When dicobalt boride(101) surface (I4/mcm, #140) (slab thickness = 8.1 Å) is calculated with PBE, the DOS near EF (about ±0.2 eV) is 1.179 states/eV per atom, the DOS spin polarization near EF is -58.11 % and the highest spin magnetic moment among all atomic sites is 1.315 Bohr magnetons. When a neutral As vacancy in Al4P3As (P-4m2) (under +1.5% of biaxial strain in the (001) plane, 32-atom cell, from the pure elements) is calculated with LDA (remark: doubtful: it includes the strain energy of another functional's geometry), the ΔEf is 4.36 eV. When Ti4Pt4Sn3Pb (P-43m, #215) is calculated with MACE-MPA-0 (machine-learned potential), the K0 is 127 GPa. We ran B3LYP on Ruddlesden-Popper rubidium tetrachlorocadmate and found that its calculated E_gap is 4.90 eV. When NaBiZr2O6 (C2/m, #12) is calculated with TPSS (remark: doubtful: it includes the strain energy of another functional's geometry), the heat of formation is -2.54 eV per atom. We ran PET-OMAD-S (machine-learned potential) on CuGaSSe (P3m1, #156) and found that its volume is 20.2 Å^3/atom. We ran vdW-DF-cx on a Cl dopant on an O site (Cl_O) in cubic argentous oxide (Pn-3m, #224) (1 in every 8 substituted) (remark: doubtful) and found that its substitution energy E_sub is 1.23 eV. When hafnium germanate(100) surface (Cmmm, #65) (slab thickness = 6.5 Å) is calculated with PBE, the VBM depth below vacuum is 8.01 eV. When a Sb substitutional (Sb_Bi) in rhombohedral bismuth (R-3m, #166) (x_Sb = 12.5%) is calculated with LDA (remark: doubtful), the DOS near EF (about ±0.4 eV) is 0.239 states/eV per atom. When ordered PtGe0.5Si0.5(010) surface (P21/m, #11) (slab thickness = 3.7 Å) is calculated with BLYP, the DOS near EF (about ±0.2 eV) is 0.623 states/eV per atom. We ran PBE on BiAl3O6 (R3, #146) and found that its calculated largest Eg near the Fermi energy is 2.688 eV and its calculated energy separation between the highest filled and lowest empty states is 2.688 eV. When a two-dimensional (2D) nanosheet of Zr3TaTe8 (P2/m, #10) (2-layer-thick film) is calculated with PBE+D3(BJ), the work function is 4.71 eV. When ordered Sc0.8Al0.2N(100) surface (C2/m, #12) (slab thickness = 4.5 Å) is calculated with PBE, the ⟨dNN⟩ is 1.970 Å, the extent of the slab's atomic coordinates along the surface normal is 3.001 Å and the shortest interatomic distance is 1.894 Å. We ran r2SCAN+rVV10 on a sheet of HfPtS4 (P2/m) (1 layer) (remark: doubtful: the cell's symmetry or starting geometry may have kept it from a lower structure) and found that its harmonic average of the effective mass of holes over crystal directions is 0.707 m₀. When ordered Hf0.875Zr0.125N (P-6m2, #187) is calculated with PBEsol, the lattice parameter a is 3.125 Å and the c-axis lattice parameter is 21.55 Å. We ran PBE+D4 on ordered Cs0.5Rb0.5O(100) surface (Imm2, #44) (slab thickness = 6.3 Å) and found that its E_vac − E_CBM is 1.33 eV. We ran r2SCAN on neutral N on the C site (N_C) in Nb2CN (Imm2, #44) (32-atom simulation cell) and found that its average outward displacement of the defect's nearest neighbors is 0.002 Å and its largest displacement magnitude among host-lattice atoms is 0.013 Å. We ran PBE on PtNiGeSi(100) surface (P21, #4) (slab thickness = 14.6 Å) and found that its calculated E_gap is 0.00 eV. When 3C-SiC (F-43m) is calculated with rSCAN (remark: doubtful: it includes the strain energy of another functional's geometry), the heat of formation is -0.32 eV per atom. As measured, SiC (F-43m) has a formation enthalpy of -73.1 kJ/mol, or -0.379 eV per atom (give or take 0.033, at 298 K). When a two-dimensional (2D) nanosheet of β-zirconium nitride chloride (layer number N = 1) is calculated with r2SCAN+rVV10, the harmonic average of the effective mass of holes over crystal directions is 2.290 m₀. We ran TPSS on a neutral Ge vacancy (V_Ge) (site 1 of 2) in SnGe2SiO8 (Cmm2, #35) (24-atom host supercell, chemical potentials taken from the elemental phases) (remark: doubtful: it includes the strain energy of another functional's geometry) and found that its ΔEf is 10.43 eV. We ran vdW-DF on InGa3AlPAs4 (Cm, #8) (remark: doubtful: it includes the strain energy of another functional's geometry) and found that its ΔH_mix relative to Ga4AlPAs4 (Imm2) and In4AlPAs4 (Imm2) is 8.88 meV atom⁻¹. When a Bi dopant on a Ta site (Bi_Ta) in TaMoSe4 (P-6m2, #187) (1 in every 4 substituted) is calculated with PBEsol (remark: doubtful: it includes the strain energy of another functional's geometry), the substitution energy E_sub is 4.09 eV. When Si3C (R3m, #160) is calculated with PET-OMat-S (machine-learned potential), the volume is 14.8 Å^3/atom. We ran PBEsol on a neutral Ga vacancy (site 2 of 5) in Ga5PAs4 (Cm) (30-atom cell) and found that its average outward displacement of the defect's nearest neighbors is -0.266 Å and its largest displacement magnitude among host-lattice atoms is 0.291 Å. When TiMoAlC(11-20) surface (P-3m1, #164) (slab thickness = 6.0 Å) is calculated with r2SCAN, the DOS near EF (about ±0.2 eV) is 0.720 states/eV per atom. We ran PBE on Ba2HfZrSO5 (Imma, #74) and found that its harmonic average of the effective mass of holes over crystal directions is 0.940 m₀ and its ΔH_mix relative to Ba2HfZrO6 (P4/mmm) and Ba2HfZrS6 (P4/mmm) is 53.04 meV atom⁻¹. When FeB-type lanthanum monosilicide(010) surface (slab thickness = 5.9 Å) is calculated with r2SCAN (remark: doubtful: it includes the strain energy of another functional's geometry), the specific surface energy is 0.89 J m⁻². We ran HSE06@PBE on silicon dioxide(010) surface (Cc, #9) (slab thickness = 4.4 Å) and found that its E_vac − E_CBM is 2.34 eV. In the lab, SiO2 (amorphous) shows an electron affinity of 0.9 eV (300 K, approximate). When Ni2TlS2(101) surface (I4/mmm, #139) (slab thickness = 7.1 Å) is calculated with PET-MAD-S 1.6 (machine-learned potential), the specific surface energy is 0.44 J m⁻². When Pt3S2Se4(010) surface (C2/m, #12) (slab thickness = 5.6 Å) is calculated with LDA, the work function is 5.64 eV. When NbW2Si6 (C2/m, #12) is calculated with rSCAN (remark: doubtful: it includes the strain energy of another functional's geometry), the heat of formation is -0.34 eV per atom.